Simulation summary

- ZrMo2N3 (R32): MACE-MPA-0 (machine-learned potential) (remark: doubtful: it relaxed to a cell whose proportions differ from the given one's by over 8%) cell volume per atom 10.9 Å³ per atom
- La2NiZnC (P4/mmm): PET-OMat-S (machine-learned potential) cell volume per atom 21.2 Å³ per atom
- SbAsN2O2 (P1): mBEEF ΔH_mix relative to SbNO (Cc) and AsNO (Cc) -9.856 meV atom⁻¹
- B4NP2As (Pm): DFT-LDA theoretical smallest direct gap 0.307 eV
- MgGa2S3Te (P1): r2SCAN meta-GGA electron band mass 0.27 m₀
- In3Al2GaSb6 (P31m): PET-MAD-S 1.6 (machine-learned potential) polycrystalline P-wave velocity 3.856 km s⁻¹, transverse acoustic velocity vT in polycrystalline form 2.122 km s⁻¹, Debye characteristic temperature from elastic data 221.5 K
- ordered Ba0.5Sr0.5Al2O4 (P-31m): r2SCAN meta-GGA directionally averaged hole effective mass (harmonic mean) 2.357 m₀
- ZrWSe4 (P2/m), lattice parameters set to ZrTiSe4 values: DFT-LDA average DOS within approximately ±0.2 eV of the Fermi level 0.597 states/eV per atom
- Sn2ZrF8 (C2/m), biaxial ε∥ = +1.2%, (001) plane: HSE06+BSE binding energy of the first direct exciton 0.956 eV, spectral position of the lowest-energy bright exciton 4.332 eV, refractive index at 589 nm including excitonic effects 1.892
- In2B2AsSb3 (P-4m2): HSE06 hybrid DFT (remark: without LO-TO splitting) highest optical phonon frequency at Γ 541 cm^-1
- ZrAsP (P4/nmm): HSE03 average DOS within approximately ±0.2 eV of the Fermi level 0.319 states/eV per atom
- 3R-molybdenum diselenide: HSE06 hybrid DFT theoretical band-gap energy 1.43 eV; vs measured: MoSe2 (R3m): optical gap 1.54 eV (nanostructure, 1 layer, photoluminescence)
- BaGaInS4 (P4/nbm), lattice parameters set to SrGaInS4 values: M06-2X theoretical band-gap energy 6.14 eV
- MgZn2PBr3 (Pm): DFT (PBEsol) (remark: without LO-TO splitting) highest optical phonon frequency at Γ 398 cm^-1
- D019 Ni3In, under uniaxial strain of -0.8% in the [1-100] direction: PBEsol+DMFT maximum long-time d-shell magnetic moment in the paramagnetic phase 0.186 μB, largest instantaneous d-shell magnetic moment 1.003 μB, quasiparticle mass enhancement 1.856
- Sc6As2PSe3 (C2/m), under uniaxial strain of +2.4% in the [100] direction: OFR2 cell volume per atom 19.9 Å³ per atom
- ordered MoS1.25Se0.75 (P3m1): r²SCAN+D3(BJ) (remark: without LO-TO splitting) highest optical phonon frequency at Γ 467 cm^-1
- W3Te (Pm-3n): DFT (PBEsol) cell volume per atom 16.8 Å³ per atom
- ordered Cs0.25Rb0.75Br2 (Cm): PET-OMat-S+D3(BJ) (machine-learned potential) isotropic shear modulus μ (Hill approximation) 3.09 GPa, isotropic Young's modulus in the Voigt–Reuss–Hill (VRH) scheme 8.47 GPa, highest phonon frequency at q = 0 for the cell used in the calculation 213.4 cm^-1, ΔH_mix relative to CsBr2 (C2/m) and RbBr2 (C2/m) 2.630 meV atom⁻¹, ν_VRH 0.371, polycrystalline P-wave velocity 2.116 km s⁻¹
- V10CoNi (C2/m): BEEF-vdW (remark: doubtful: the cell and its end members may not have kept one structure) ΔH_mix relative to V5Co (Cmmm) and V5Ni (Cmmm) 2.057 meV atom⁻¹
- In2GaN3 (Pm): r2SCAN meta-GGA E_f -0.22 eV atom⁻¹
- Co2NiAl (P4/mmm): MACE-MPA-0 (machine-learned potential) minimum optical phonon frequency ω_min at the Γ point (imaginary modes negative) 134.3 cm^-1
- AgGeSeS2 (C2/m), biaxial ε∥ = +1.5%, (001) plane: optB88-vdW average DOS within approximately ±0.2 eV of the Fermi level 0.605 states/eV per atom
- ordered CdSn0.5Si0.5As2 (I-42m): DFT (PBEsol) E_f -0.05 eV atom⁻¹